First-principles data

| Crystal | Symmetry | Method | Cell volume per atom [A^3/atom] | experiment |
|---|---|---|---|---|
| Ti3Pd | P4/mmm | r2SCAN | 16.4 | - |
| 1T-CrSe2 | - | r²SCAN+rVV10 | 20.3 | - |
| NaYSe2 | Pmmn | r2SCAN | 25.6 | - |
| Ag3SbTe2S2 | No. 5 | r²SCAN+rVV10 | 26.5 | - |
| hexagonal GeSb4Te7 | No. 164 | optB86b-vdW | 31.5 | - |
| Ga26NbAs27 | No. 216 | r2SCAN | 22.9 | - |
| Rh3Zr7 | No. 186 | r2SCAN | 20.9 | - |
| LiSi2As3 | No. 9 | r²SCAN+rVV10 | 21.1 | - |
| Rb2Pt(IO3)6 | R-3 | r2SCAN | 16.1 | - |
| Cd2Hf4N | No. 227 | r²SCAN+rVV10 | 18.0 | - |
| HgGd2S4 | No. 122 | r2SCAN | 25.4 | - |
| RuB4 | Pmmn | r²SCAN+rVV10 | 8.0 | - |
| CdAg2GeTe2Se2 | No. 5 | r²SCAN+rVV10 | 28.8 | - |
| monoclinic fergusonite-type NbHoO4 | - | r2SCAN | 12.1 | - |
| Li2AgSn | F-43m | r2SCAN | 17.5 | volume 17.58 Å³/atom (diffraction) |
| PdGeSb | P21/c | r2SCAN | 20.5 | - |
| YNaI4 | No. 13 | r2SCAN | 41.3 | - |
| Ga7Cu8BO16 | No. 1 | r2SCAN | 11.5 | - |
| SnSc4S2 | No. 141 | r²SCAN+rVV10 | 21.1 | - |
| Nb3Tl2Se6 | No. 189 | r2SCAN | 24.6 | - |
| Cd3Zn2TeSe4 | Imm2 | r²SCAN+rVV10 | 26.8 | - |
| Fe2Ca3Si4O14 | No. 15 | r²SCAN+U | 11.8 | - |
| Sn4Ag4Nd3 | No. 71 | r2SCAN | 24.3 | - |
| RbHoO2 | R-3m | r2SCAN | 16.8 | volume 16.76 Å³/atom (diffraction) |
| Hf8PTe7Se32 | No. 12 | vdW-DF-cx | 25.6 | - |
| rock salt AgF | No. 225 | r²SCAN+rVV10 | 14.6 | volume 14.89 Å³/atom (diffraction) |
| Mg31RuC48 | Cm | r2SCAN | 10.8 | - |
| Mo16CoMg7O32 | No. 121 | r²SCAN+U | 12.1 | - |
| CuZr5Sb3 | No. 193 | r2SCAN | 20.8 | - |
| AuCa2N | No. 63 | r2SCAN | 19.6 | volume 19.89 Å³/atom (diffraction) |
| Ca12ThTi11(BO3)24 | P-1 | r2SCAN | 10.6 | - |
| PbTe3 | P4/mmm | HSE06+D3 | 31.4 | - |